Computed values

Calculations on a neutral missing carbon atom (v_C) (next to 1 Si and 3 W) in WSiC2 [P3m1] (periodic cell with 32 atoms) with PBEsol yield a mean outward NN displacement Δr around the defect of -0.176 Å and a maximum change in position of a host atom of 0.213 Å. Calculations on a (010)-oriented surface of In3Al2P2As3 [Cm] (8.3 Å thick film) with HSE06@PBE yield a theoretical bandgap energy of 1.91 eV. With r²SCAN, we obtain for a (110) surface slab of TaC (~9 Å thick, outermost Ta replaced by Hf) a density of states within about 0.2 eV of the Fermi energy of 0.335 states/eV per atom. Calculations on SrPbZrHfO6 [I-4] with PBEsol yield a V/N of 13.7 Å3/atom. Calculations on a (100)-oriented surface of SnSi2 [I-4m2] (4.1-Å-thick slab passivated with hydrogen) with r²SCAN yield a conduction band minimum below the vacuum level of 3.38 eV. Calculations on a phosphorus-for-oxygen substitution (P_O) (site 1 of 3) in WIr3O8 [Cmmm] (substituted fraction x = 1/16) with PBE yield an a-axis lattice constant of 6.674 Å, a unit-cell parameter b of 6.553 Å, a c-axis lattice parameter of 6.391 Å, a mean distance between the dopant and its 3 nearest neighbours of 2.124 Å and a volume change per atom of 4.029 %. Calculations on the (100) surface of Ga4AlSb5 [Imm2] (4.3 Å film) with revTPSS yield a conduction band minimum below the vacuum level of 3.80 eV. Calculations on a bismuth-for-platinum substitution (Bi_Pt) in NbPt2Se6 [P-3m1] (12.5% Bi doping) with rev-vdW-DF2 yield a density of states within about 0.4 eV of the Fermi energy of 0.387 states/eV per atom. With revPBE, we obtain for a copper-for-zinc substitution (Cu_Zn) (site 2 of 3) in 6H-ZnS (substituted fraction x = 1/18) (remark: doubtful: it includes the strain energy of another functional's geometry) a substitution energy E_sub of 1.82 eV. With PBE, we obtain for an iron-for-tin substitution (Fe_Sn) in cubic perovskite BaSnO3 (14.3% Fe doping) (remark: doubtful) a theoretical largest energy gap near the Fermi level of 0.463 eV. Measurements on undoped BaSnO3 (Pm-3m) find a band gap of 3.0 eV. Calculations on a neutral missing antimony atom (v_Sb) in SrCuSb [P6_3/mmc] (vs. pure elements, 24 atoms/cell) with SevenNet-l3i5 (machine-learned potential) yield a ΔE_f of 2.57 eV. Calculations on a neutral Ti vacancy in TiGeO4 [Cmmm] (24-atom cell) with LDA (remark: doubtful: the moment doesn't fit the electron count, so bands are partly filled on this k-mesh) yield a net spin magnetisation per cell of 2.995 μ_B and a highest spin moment of any atom of 0.413 μ_B. Calculations on a neutral missing arsenic atom (v_As) (next to 1 Ga and 3 In) in InGaAs2 [R3m] (vs. pure elements, 32 atoms/cell) with r²SCAN (remark: doubtful: it includes the strain energy of another functional's geometry) yield a ΔE_f of 2.81 eV. With optB88-vdW, we obtain for the (010) surface of Ge2STe [Cm] (6.0 Å film) an ionization potential (IP) of 5.26 eV. With rev-vdW-DF2, we obtain for BN [P-6m2] an electron band mass of 0.85 m_0. Calculations on normal spinel Mg2TiO4 [Fd-3m] with PBE yield an a-axis lattice constant of 8.461 Å. In experiments on it, a = 8.42 Å. With LDA, we obtain for TaSiC2 [P6_3mc] a density of states within about 0.4 eV of the Fermi energy of 0.347 states/eV per atom. Calculations on a (0001)-oriented surface of C40 TaSi2 (10.9 Å thick film) with PBEsol yield an average nearest-neighbor distance ⟨d_NN⟩ of 2.576 Å, a film thickness (nucleus to nucleus) of 8.926 Å and a min. internuclear distance of 2.523 Å. With LDA, we obtain for a neutral missing tantalum atom (v_Ta) in anti-CdI2-type Ta2C (periodic cell with 27 atoms) a density of states within about 0.4 eV of the Fermi energy of 0.437 states/eV per atom. Calculations on the (10-10) surface of wurtzite GaN [P63mc] (11.0 Å film) with r²SCAN+D4 yield a conduction band minimum below the vacuum level of 3.91 eV. Measurements on the (10-10) surface of GaN (P63mc) find an electron affinity of 4.06 eV ((10-10) face, scanning tunnelling spectroscopy in vacuum). With LDA, we obtain for a 2D form of SnBiSbTe4 [R3m] (2 ML) a cleaving energy of 0.37 J/m². Calculations on MgCd4Se2Te3 [I-4m2] with MACE-MPA-0 (machine-learned potential) yield a V/N of 33.3 Å3/atom. With LDA, we obtain for Al3InGa2P2Sb4 [C2] a V/N of 25.9 Å3/atom. With PBE, we obtain for Rb4PdPtC4 [C2/m] a bulk modulus B of 33 GPa.